[HSE06] ordered InSe0.5S0.5 (#160): calculated band gap = 1.37 eV
[HSE06] Sc2RuPd (#123): calculated band gap = 0.00 eV
[HSE06] wolframite-type gallium tantalate: calculated band gap = 5.17 eV [observed: band gap = 4.61 eV (powder, diffuse reflectance)]
[DD-RSH-CAM with spin-orbit coupling] Ag2ZnSiTe4 (#82): calculated band gap = 1.59 eV